Simulation summary

r²SCAN predicts that CdSO₄ [I-42m] has a volume of 11.9 Å³/atom. Experimentally, CdSO4 (Pmn21) has a volume of 12.12 Å³/atom (diffraction). r²SCAN gives BaSrPt [F-43m] a formation energy of -0.68 eV/atom. r²SCAN predicts that a (001)-oriented surface of Ra₂PdAg [Amm2] has a surface energy of 0.26 J/m2. optB86b-vdW gives PbTaF₉ [C2/c] a volume of 14.6 Å³/atom. GGA-PBE predicts that cubic Laves phase LaIr₂ has a net magnetic moment of 0.00 μB/atom. GGA-PBEsol gives Cu8Sn2S9 [P1] a density of 4.95 g/cm³ and a states at Fermi level of 0.42 per eV per atom. r²SCAN gives V_O (q = 0) in Hg₂CrO₅ [C2/m] a change of the net moment by a vacancy of 0.00 μB. r²SCAN gives SrThSc2Si2 [P4/nmm] (remark: the magnetic order is undecided) a net magnetic moment of 0.00 μB/atom. r²SCAN gives Er₂Rh₃Ge [R-3m] a volume of 17.3 Å³/atom. GGA-PBE gives Li2PtAl [F-43m] a volume of 13.8 Å³/atom. Measurements on it find a volume of 13.47 Å³/atom (diffraction). HSE06+D3 predicts that 2H-AlP has a theoretical least direct gap of 3.34 eV, a density of 2.42 g/cm³ and an energy above competing phases of 6 meV/atom. As measured, AlP (cubic, F-43m) has a density of 2.4 g/cm³ (300 K). As measured, AlP (zincblende, F-43m) has a smallest direct gap of 3.62 eV (298 K). r²SCAN gives ZrAsS [Immm] a formation energy of -1.42 eV/atom. r²SCAN+rVV10 predicts that Ba2MgB6O12 [R-3] has a volume of 11.2 Å³/atom. Experimentally, it has a volume of 11.57 Å³/atom (293 K, diffraction). r²SCAN gives Ho₂Ni₂Bi₃Sb [P4mm] a volume of 23.3 Å³/atom. VASP (PBE, rigid bands) gives a 1.5% tensile-strained Cl/Si₄/H film with a sheet electron concentration of 16×10¹² cm⁻² a Stark shift of the gap of 16 meV and a capacitance-equivalent thickness of 1.62 nm. VASP (PBEsol) gives a crystal of GaP with beryllium doping of 10^15.3 per cm³, thermally annealed at 550 °C following 600 °C growth at anion share 0.57 under hydrogen at 10^−1 bar a log10 of the holes per cm³ of 15.30 and a supersaturation of -1.21 eV. r²SCAN gives MgCN₂ [P6₃/mmc] a formation energy of -0.76 eV/atom. Experiment gives MgCN2 (R-3m) a formation enthalpy of -60.3 kcal/mol (298 K). PBE spin-spin tensor gives VV (q = 0) in zinc-blende SiC with one Ge side atom and strain components (−0.5%, +1.4%, −1%) a zero-field splitting D of 1533 MHz. HSE06 gives K₃Au₃Sb₂ [R-3m] a theoretical band gap of 1.39 eV. r²SCAN+rVV10 gives a (010)-oriented surface of MgMo₃S₄ [P-1] an ionization energy of 4.92 eV. r²SCAN predicts that NaZn25S25Cl [R3] has a formation energy of -0.99 eV/atom. r²SCAN gives the (112) surface of IrPtSi [Pnma] a work function of 5.18 eV. GGA-PBE gives the (0001) surface of MoP [P-6m2] a surface energy of 2.38 J/m2. r²SCAN predicts that wurtzite-derived Mg₂PN₃ has a formation energy of -1.10 eV/atom. r²SCAN gives Na₃AsS₄ [Cmc2₁] a density of 2.56 g/cm³, an energy above competing phases of -30 meV/atom and a cohesive energy of 3.16 eV/atom. HSE06 with charge correction, with the valence edge from PBE+U shifted to HSE06 predicts that Ca incorporated in a 20-nanometer Ga₁₇In₁₉N₃₆ film has a level above the valence edge of 0.5189 eV. GGA-PBEsol gives Y2Ir2Al [Immm] a formation energy of -0.89 eV/atom. VASP (PBE, half hole) predicts that the CH₂-bridged dimer F-Si(O)-CH₂-Si-Cl (strain = +2%) has a Si 2p shift of the right atom of 1.02 eV. r²SCAN gives Li₂TiTeO₆ [R-3] a theoretical least direct gap of 3.32 eV. When Li2TiTeO6 (Pnn2) is measured, the band gap is 3.67 eV. Our DFT code (PBE) gives Ru(0001), 25 °C, 100 Pa a lowest exchange energy with the second layer of 0.00 eV, a barrier of O + H of 1.60 eV, a barrier of OH + H of 1.12 eV and a log10 of the cleaning time in seconds of 13.4. r²SCAN gives PrNiGe [Pnma] a density of 7.77 g/cm³, an energy above competing phases of 56 meV/atom and a states at Fermi level of 0.90 per eV per atom. r²SCAN predicts that a (001)-oriented surface of TbCo₂Si₂ [I4/mmm] (alternative termination, non-spin-polarized) has a work function of 2.69 eV.